Computed values

r2SCAN+D3(BJ) gives orthorhombic SbAsTe3 [Pnma, no. 62] a lattice constant a of 10.24 Å, a lattice constant b of 4.131 Å and a lattice constant c of 14.87 Å.
r2SCAN+D3(BJ) predicts that Sb substituting for Te in Ga4TeSe3 [P21/m] (1 in 4) has a lattice constant a of 6.694 Å, a lattice constant b of 3.790 Å, a lattice constant c of 16.39 Å, a mean distance from the doped site to its 3 nearest neighbours of 2.637 Å and a change in volume per atom of -0.781 %.
r2SCAN predicts that an Y atom occupying a Sn lattice site (Y_{Sn}) in L12 Ni3Sn (1 out of 8) has a lattice constant a of 3.704 Å, a mean distance from the doped site to its 12 nearest neighbours of 2.679 Å and a change in volume per atom of 1.325 %.
r2SCAN+D3(BJ) predicts that V substituting for Hf in HfZr2SnSe8 [P-3m1] (1 in 4) has a lattice constant a of 3.775 Å, a lattice constant c of 24.66 Å, a mean distance from the doped site to its 6 nearest neighbours of 2.592 Å and a change in volume per atom of -1.208 %.
r2SCAN gives tetragonal Ti2WNi [P4/mmm, no. 123] a lattice constant a of 3.113 Å, a lattice constant c of 6.066 Å, a density of 9.555 g/cm³, a mean distance to the nearest neighbour of 2.666 Å and a shortest distance between two atoms of 2.659 Å.
r2SCAN predicts that Ga substituting for Mg (site 2 of 2) in β-MgMoO4 [C2/m] (25% Ga) has a lattice constant a of 10.17 Å, a lattice constant b of 9.189 Å, a lattice constant c of 7.070 Å, a mean distance from the doped site to its 6 nearest neighbours of 1.999 Å and a change in volume per atom of -2.169 %.
r2SCAN gives cubic zirconium trialuminide a lattice constant a of 4.085 Å. Experimentally, it has a = 4.08 Å.
r2SCAN+rVV10 gives trigonal ZrPt3Se5Te3 [P3m1, no. 156] a lattice constant a of 3.858 Å and a lattice constant c of 22.29 Å.
r2SCAN predicts that an Al atom occupying a B lattice site (Al_{B}) in orthorhombic W2NiB2 [Immm, no. 71] (1 out of 14) has a lattice constant a of 3.217 Å, a lattice constant b of 4.576 Å, a lattice constant c of 7.125 Å, a mean distance from the doped site to its nearest neighbour of 2.119 Å and a change in volume per atom of 2.503 %.
r2SCAN predicts that Ga substituting for Zn in B2 YZn [Pm-3m] (1 in 16) has a lattice constant a of 3.566 Å, a mean distance from the doped site to its 8 nearest neighbours of 3.089 Å and a change in volume per atom of -0.019 %.
r2SCAN predicts that tetragonal AgCuPS4 [I-4, no. 82] has a lattice constant a of 5.931 Å and a lattice constant c of 8.607 Å.
r2SCAN gives Mo2Cr2CN3 [P3m1] a lattice constant a of 2.786 Å and a lattice constant c of 10.87 Å.
HSE06 gives a Pd atom occupying an Al lattice site (Pd_{Al}) in β-aluminium titanate [Cmcm, no. 63] (doped with 25% palladium) a lattice constant a of 3.698 Å, a lattice constant b of 9.428 Å, a lattice constant c of 9.795 Å, a mean distance from the doped site to its 6 nearest neighbours of 2.064 Å and a change in volume per atom of 5.630 %.
r2SCAN predicts that Ge substituting for N (6-fold site) in ZnHfN2 [P3m1] (1 in 18) has a lattice constant a of 3.294 Å, a lattice constant c of 5.292 Å, a mean distance from the doped site to its 6 nearest neighbours of 2.512 Å and a change in volume per atom of 3.192 %.
r2SCAN gives Sn2Si5CGe6 [P1] a lattice constant a of 5.548 Å, a lattice constant b of 6.727 Å and a lattice constant c of 8.770 Å.
r2SCAN gives a Pd atom occupying a Si lattice site (Pd_{Si}) in orthorhombic beryllium silicon nitride (1 out of 16) a lattice constant a of 5.008 Å, a lattice constant b of 5.777 Å, a lattice constant c of 4.674 Å, a mean distance from the doped site to its 4 nearest neighbours of 2.003 Å and a change in volume per atom of 1.381 %.